Calculated properties

Sb2V2O7 in Imma by r²SCAN => highest spin moment of any atom 2.680 μB
CSiO4 in No. 173 by GGA-PBE (remark: doubtful: it includes the strain energy of another functional's geometry) => ΔH_f -1.8 eV/atom
CuGaSSe in Ama2 by PET-OMAD-S (machine-learned potential) => ΔH_f -0.5 eV/atom
CrGaO3 in No. 155, +1.5% (0001) biaxial strain by GGA-PBEsol (remark: doubtful) => harmonic average of the effective mass of holes over crystal directions 3.425 m0
Pb3SeO6 in No. 63, at p = 3 GPa by HSE06@PBE => theoretical direct gap E_g,dir 2.965 eV
LiSn2Si4 in No. 38 by rev-vdW-DF2 => ΔH_f 0.2 eV/atom
InSb by GGA-PBEsol => H_V (empirical estimate) 3.031 GPa, isotropic aggregate V_P 3.509 km/s, polycrystalline transverse sound velocity 1.909 km/s, Debye temperature Θ_D from the average sound velocity 192.6 K; vs lab value: Knoop hardness = 2.16 GPa, longitudinal speed of sound = 3.59 km/s (293 K), transverse speed of sound = 1.91 km/s (293 K), Debye temperature = 206 K (calorimetric)
thiospinel CuV2S4, at p = 6 GPa by LDA => magnetization M 0.0 μ_B/atom
IrMnS4 in No. 14 by LDA (remark: without LO-TO splitting) => top zone-centre optical mode 463 cm⁻¹
CoNiCuAl in No. 119 by GGA-PBEsol => magnetization M 0.2 μ_B/atom
La in No. 229, at p = 2 GPa by r²SCAN => cell length a 4.157 Å, crystallographic density D_x 6.421 g/cc, average nearest-neighbor distance 3.600 Å, minimum first-shell distance around La 3.600 Å, distance from La to its farthest first-shell neighbor 3.600 Å, volumetric change -6.811 %; vs lab value: La (high-temperature phase above 887 °C, Im-3m) at ambient pressure: a = 4.26 Å; La (γ, bcc, Im-3m) at ambient pressure: density = 5.962 g/cm³ (high-temperature phase, actual measurement temperature unclear)
ordered W0.75Mo0.25Se2 in No. 25, +1.2% axial strain in the [010] direction by GGA-PBE => theoretical energy gap 0.9 eV
cubic SrTiO3, at p = 4 GPa by GGA-PBEsol => volume 12 Å3/atom; vs lab value: SrTiO3 (Pm-3m) at ambient pressure: volume = 11.91 Å³/atom (diffraction)
Ag5PS4Cl2 in Amm2, +2.25% shear strain between [001] and [100] by PBE+D3(BJ) => theoretical energy gap 1.4 eV; vs lab value: unstrained Ag5PS4Cl2 (Amm2): optical gap = 2.71 eV (at room temperature, by diffuse reflectance)
CsCu2Cl3 in No. 63 by HSEsol => theoretical energy gap 3.6 eV; vs lab value: CsCu2Cl3 (Cmcm): optical gap = 4.33 eV (film, 90 K, optical absorption)
W4S7Se in P3m1, -2% uniaxial strain along [11-20] by optB88-vdW => harmonic average of the effective mass of holes over crystal directions 0.976 m0
Co4BC in No. 97, FM ordering by LDA (remark: doubtful) => ΔH_f 0.0 eV/atom
ordered Hg0.2Mg0.8Te in No. 82 by r²SCAN => ΔH_f -0.9 eV/atom
CsTlBrF2 in Imm2, -1% uniaxial strain along [001] by GGA-PBE => cell length a 7.975 Å, cell length b 9.774 Å, lattice constant c 7.519 Å, crystallographic density D_x 5.159 g/cc, average nearest-neighbor distance 2.559 Å, minimum first-shell distance around F 2.222 Å
TaWC2 in No. 123 by GGA-PBEsol => cell length a 3.103 Å, lattice constant c 4.407 Å, crystallographic density D_x 15.22 g/cc, average nearest-neighbor distance 2.194 Å, minimum first-shell distance around Ta 2.194 Å, distance from Ta to its farthest first-shell neighbor 2.204 Å
LiLa2ZnTl2 in No. 187 by MACE-MPA-0 (machine-learned potential) => lowest Γ-point phonon frequency excluding acoustic modes (imaginary reported as negative) -48.33 cm⁻¹
Ge by WC (remark: without LO-TO splitting) => top zone-centre optical mode 287 cm⁻¹; vs lab value: highest zone-centre phonon = 301 cm⁻¹ (diamond type, Raman scattering)
AlGaO3 in No. 161, +3.6% biaxial strain in (0001), no Poisson relaxation by GGA-PBE => conduction-band effective mass 0.27 m0
Fe2CoNi in No. 156 by GGA-PBEsol => volume 10 Å3/atom
Fe8PtNi3 in No. 164 by GGA-PBEsol => cell length a 2.544 Å, lattice constant c 24.82 Å, crystallographic density D_x 9.764 g/cc, average nearest-neighbor distance 2.493 Å, minimum first-shell distance around Fe 2.476 Å, distance from Fe to its farthest first-shell neighbor 2.678 Å
SnSi5Ge6 in No. 6 by PET-OMAD-S (machine-learned potential) => bulk modulus 70 GPa
Ga6P4SbAs in No. 6, -2.4% (001) biaxial strain by GGA-PBEsol => distance from Sb to its farthest first-shell neighbor 2.585 Å, strain component in the direction normal to (001) 1.152 %
8H-SiC in No. 186 by r2SCAN+D3(BJ) => volume 10 Å3/atom; vs lab value: volume = 10.34 Å³/atom (8-layer polytype, diffraction)
Sc2Zr2O7 in No. 227 by SevenNet-0 (machine-learned potential) => ΔH_f -3.2 eV/atom
Fe2CuSb in No. 121 by GGA-PBE => volume 15 Å3/atom
ordered Mg0.1Cd0.1Zn0.8O in No. 156, -1% axial strain in the [1-100] direction by GGA-PBEsol => energy relative to the unstrained structure 0.464 meV per atom, uniaxial stress σ (positive in tension) -1.077 GPa
ordered Mg0.5Cd0.5S0.5Se0.5 in No. 25, -3% biaxial strain in (001), no Poisson relaxation by GGA-PBEsol => theoretical direct gap E_g,dir 1.718 eV